DFT results

HSE06@PBE gives neutral Cd on the Mg site in Mg3CdTe4 (P-43m, no. 215) (32-atom supercell) a calculated widest gap in the density of states around EF of 2.450 eV and a calculated E_LUMO − E_HOMO of 2.450 eV. In the lab, Mg3CdTe4 (alloy, F-43m) shows a band gap of 2.8 eV (film).

DFT (r2SCAN) predicts that Ge3Si3N8 (P-6) has a calculated widest gap in the density of states around EF of 3.820 eV and a calculated E_LUMO − E_HOMO of 3.820 eV.